[r²SCAN+D3(BJ)] Rb2CaZnF6 (Fm-3m) (remark: without LO-TO splitting): maximum zone-center phonon frequency (no LO-TO splitting) = 506 cm^-1
[PBEsol] hexacelsian (BaAl2Si2O8) (P-3): calculated band-gap energy = 4.99 eV
[HSE06] Ca2PbS3 (P-3m1): calculated band-gap energy = 2.82 eV
[SCAN] Sc6Sb2PS3 (C2/m): near-Fermi-level density of states (DOS, window half-width ≈ 0.4 eV) = 0.409 states/eV per atom
[PET-OMat-S+D3(BJ) (machine-learned potential)] MgZnO2 (P-6m2), +1% equibiaxial strain in (10-10): E_strain = 1.146 meV per atom, average in-plane normal stress (+ tensile, − compressive) = 1.606 GPa
[r²SCAN] HfSnO4 (Cmmm): distance from tin to the furthest atom in its first coordination sphere = 2.078 angstrom
[r²SCAN] BaAlGaSe4 (Ama2), +1.5% uniaxial strain along [001]: calculated band-gap energy = 2.81 eV
[MACE-MPA-0 (machine-learned potential)] MgCd4O5 (I-4) (remark: without LO-TO splitting): maximum zone-center phonon frequency (no LO-TO splitting) = 476 cm^-1
[r²SCAN] SrYAl4 (F-43m), +1% biaxial strain in the (110) plane: near-Fermi-level density of states (DOS, window half-width ≈ 0.2 eV) = 0.541 states/eV per atom, E_strain = 1.928 meV per atom, average in-plane normal stress (+ tensile, − compressive) = 1.398 GPa
[r²SCAN+SOC] eta-AuSn4 (Ccce), -0.8% uniaxial strain parallel to [001]: average volume per atom = 25.3 A^3/atom [observed: unstrained AuSn4 (Aea2): volume 24.84 Å³/atom (diffraction)]
[PBEsol] NaLi2MoF6 (R-3): average volume per atom = 12.0 A^3/atom
[PBEsol] Zn2GeO4 (I-42m), cell parameters taken from Zn2SiO4: lowest zone-center optical phonon frequency (negative if imaginary) = 134.4 cm^-1
[MACE-MPA-0 (machine-learned potential)] Au3AlGa2O6 (C2/m): lowest zone-center optical phonon frequency (negative if imaginary) = 76.10 cm^-1
[HSE06] Al4Sb3Se (Pmm2), cell parameters taken from Sc4Sb3Se: near-Fermi-level density of states (DOS, window half-width ≈ 0.2 eV) = 0.313 states/eV per atom
[PET-OMAD-S (machine-learned potential)] CdZn3SeTe3 (Amm2), +1% biaxial strain parallel to (010), zero out-of-plane strain: E_strain = 1.931 meV per atom, average in-plane normal stress (+ tensile, − compressive) = 1.086 GPa
[HSE06] Mg3Sn2Se5 (R-3m): formation energy per atom = -0.95 eV/atom
[PBEsol] CO2 (Pna2_1) (remark: without LO-TO splitting): maximum zone-center phonon frequency (no LO-TO splitting) = 1234 cm^-1 [observed: CO2 (alpha-CO2 (cubic), Pa-3): highest zone-centre phonon 2344 cm⁻¹ (film, 65 K, infrared transmission spectroscopy)]
[HSE06] hexagonal InN, -0.8% uniaxial strain parallel to [11-20]: calculated minimum direct band gap = 0.714 eV, E_strain = 0.076 meV per atom, uniaxial stress (+ tensile, − compressive) = -1.376 GPa [observed: unstrained InN (P63mc): band gap 0.7 eV (300 K, direct)]
[PBEsol] ZnV2O6 (C2), +1.8% shear strain between [010] and [001]: static dielectric constant ε0 = 12.3 [observed: unstrained ZnV2O6 (C2/m): static permittivity 14.6 (polycrystal, microwave dielectric measurement)]
[HSE06] Al2B3P5 (Imm2): calculated band-gap energy = 0.91 eV
[r²SCAN+SOC] In2Ga2Se3S (Pm) (remark: doubtful): me* = 0.39 m_e
[PBEsol] SrSi2 (P6_3/mmc) (remark: doubtful): ωp ∥ c = 3.618 eV
[PBEsol] Co2PdPtNi8 (C2/m) (remark: doubtful: it relaxed to a cell whose proportions differ from the given one's by over 8%): energy of mixing ΔE_mix (reference states: CoPdNi4 and CoPtNi4, both in space group Cmmm) = -2.041 meV per atom, VRH Poisson's ratio = 0.296, longitudinal sound velocity vl (polycrystalline) = 5.848 km/s, speed of sound (shear waves, polycrystal) = 3.149 km/s, θD^el = 467.3 K
[r²SCAN] Li2Ga (Cmcm), +1% uniaxial strain along [010]: average volume per atom = 15.3 A^3/atom [observed: unstrained Li2Ga (Cmcm): volume 15.83 Å³/atom (diffraction)]
[r²SCAN] Ni6Zn2N (P4/mmm): near-Fermi-level density of states (DOS, window half-width ≈ 0.2 eV) = 0.680 states/eV per atom
[LDA] Zn4STe3 (C2/m) (remark: doubtful: it includes the strain energy of another functional's geometry): formation energy per atom = -0.24 eV/atom
[EAM (force field)] ZrTaAg (P4/nmm): B0 = 129 GPa
[HSE06] YScAlN3 (P3m1), +2.4% uniaxial strain parallel to [1-100]: calculated band-gap energy = 1.37 eV
[r²SCAN] ZnAg (R-3m): basal-plane ρe-ph at 300 K = 6.235 μΩ cm, phonon resistivity ρph parallel to c at T = 300 K = 5.088 μΩ cm, λep = 0.429, electron mean free path at 300 K = 15.53 nm [observed: ZnAg (phase not stated): resistivity 6.2 μΩ cm (298 K)]
[PBEsol] Sc5C (R-3m): lowest zone-center optical phonon frequency (negative if imaginary) = 45.61 cm^-1
[MACE-MPA-0 (machine-learned potential)] CeCuOTe (P4/nmm): average volume per atom = 19.6 A^3/atom
[DD-RSH-CAM] Sc2GaAl3N6 (P3m1): calculated band-gap energy = 2.73 eV